MACE-MPA-0 (machine-learned potential) gives Cu2Co3 [No. 71] (+1.6% uniaxial strain along [100]) a V/N of 11 Å^3/atom. r2SCAN gives Ti4ZrHfN6 [No. 12] a V/N of 10 Å^3/atom. PBEsol predicts that Sn3Zn [No. 194] has a V/N of 24 Å^3/atom. LDA gives PrOCl [No. 129] a V/N of 17 Å^3/atom. When it is measured, the volume is 18.63 Å³/atom (diffraction). PBE gives ordered Sn0.5Ge0.5Se [No. 166] (+1% biaxial strain in the (0001) plane) a V/N of 26 Å^3/atom. PBE gives CuScS2 [No. 156] a V/N of 18 Å^3/atom. Measurements on CuScS2 (P3m1) find a volume of 18.40 Å³/atom (diffraction). PBE gives alpha-WO3 [No. 129] (-2% biaxial strain in the (110) plane) a V/N of 14 Å^3/atom. In experiments on unstrained WO3 (P4/nmm), the volume is 13.83 Å³/atom (diffraction). PBE+D3(BJ) predicts that Hf2SSeTe2 [P3m1] (P3m1 order with 20% unlike pairs) has a V/N of 26 Å^3/atom. LDA predicts that Al6Se7 [No. 11] has a V/N of 20 Å^3/atom. Tersoff (force field) predicts that ordered Si0.5Ge0.5 [No. 53] has a V/N of 21 Å^3/atom. revTPSS predicts that GaAs [P63/mmc] has a V/N of 19 Å^3/atom. In experiments on GaAs (F-43m), the volume is 22.59 Å³/atom (diffraction). WC predicts that YLaN2 [No. 123] has a V/N of 16 Å^3/atom. PET-OMat-S (machine-learned potential) predicts that rocksalt SnTe [No. 225] (at 0.5 GPa) has a V/N of 32 Å^3/atom. Experimentally, SnTe (Fm-3m) at ambient pressure has a volume of 31.11 Å³/atom (diffraction). SCAN gives delafossite InCuO2 a V/N of 14 Å^3/atom. As measured, it has a volume of 13.60 Å³/atom (diffraction). GFN1-xTB (tight binding) predicts that ordered Ge0.375Si0.625 [No. 25] (+1.5% biaxial strain in the (001) plane) has a V/N of 23 Å^3/atom. PBE predicts that SnSi11 [No. 8] (-1.5% uniaxial strain along [001]) has a V/N of 21 Å^3/atom.